DFT results

| crystal | symmetry | system | method | theoretical energy gap [eV] | measured |
|---|---|---|---|---|---|
| orthorhombic ordered MgSe0.125Te0.875 | Fmm2 | (100) biaxial strain, ε = -1.5% | DD-RSH-CAM | 3.5 | - |
| tetragonal Cu2YP2Te2O4 | I4/mmm | - | HSE06+D3(BJ) | 0.0 | - |
| orthorhombic HgSn2PbTe4 | Imma | 46% unlike-species pairs, Imma ordering | LDA | 0.0 | - |
| Al8N2AsP3Sb2 | C2 | - | evGW0@PBEsol | 1.5 | - |
| orthorhombic Ca3SiO | Pnma | under an applied pressure of 1.5 GPa | GW (G0W0@HSE06) | 0.9 | Ca3SiO (Pnma) at ambient pressure: band gap = 0.87 eV (powder, diffuse reflectance) |
| orthorhombic Ni3Pd3Fe2 | Pmmm | - | HISS | 0.0 | - |
| tetragonal Pt3Mn | P4/mmm | (001) biaxial strain, ε = +2.4% | optB88-vdW+SOC | 0.0 | - |
| triclinic Ga4Cu2S6IBr | P1 | under an applied pressure of 4.5 GPa | HSE06 | 2.4 | - |